Simulation summary

Compound	Symmetry	Case	Functional	Mean atomic volume [Å³ per atom]	measured
zinc-blende CdS	F4̄3m	-	PET-OMAD-S (machine-learned potential)	24.7	volume = 24.81 Å³/atom (diffraction)
ordered Si₀.₅Ge₀.₅O₂	Cmmm	[001] axis strained uniaxially by +3%	PET-OMAD-S (machine-learned potential)	8.7	-
FHSr	F4̄3m	-	PBEsol	16.0	-
ordered Ga₀.₅Al₀.₅N	P3m1	+2% (0001) biaxial strain	PET-OMAD-S+D3(BJ) (machine-learned potential)	11.0	-
Hf₂PtSi₄W	Pm	-	PBE	16.4	-
ordered In₀.₇₅Ga₀.₂₅Te₀.₅Se₀.₅	F222	at 1.5 GPa	PET-OMat-S (machine-learned potential)	28.6	-
Ta4C3N	Pm-3m	-	r²SCAN	11.0	-
zinc-blende AlP	F-43m	-	PET-OMat-S (machine-learned potential)	20.9	-